DFT results

## L12 Pd$_{3}$Fe
GGA-PBE results
net magnetization: 1.1 Bohr magnetons per atom
measured: saturation moment per atom 1.147 μB (experimental moment per unit cell)

## NiFe$_{5}$CoMn (P4/mmm)
r²SCAN results
net magnetization: 2.5 Bohr magnetons per atom

## CsCl-type SiCo (Pm$\bar{3}$m), (110) face, t$_{film}$ = 13.8 Å
r²SCAN results
net magnetization: 0.4 Bohr magnetons per atom

## 1T-VTe$_{2}$
DFT-LDA results
net magnetization: 0.2 Bohr magnetons per atom

## MnZn (Pm-3m)
DFT-LDA results
net magnetization: 1.5 Bohr magnetons per atom

## FeCl$_{2}$ (R$\bar{3}$m), ultrathin sheet, 2-layer stack
LDA (VWN) results
net magnetization: 1.3 Bohr magnetons per atom

## Co$_{4}$Fe (I4/mmm), (110) face, t$_{film}$ = 5.2 Å
GGA-PBEsol results
net magnetization: 1.9 Bohr magnetons per atom

## FeMnP$_{2}$S$_{6}$ (C2)
r2SCAN+rVV10 results
net magnetization: 0.9 Bohr magnetons per atom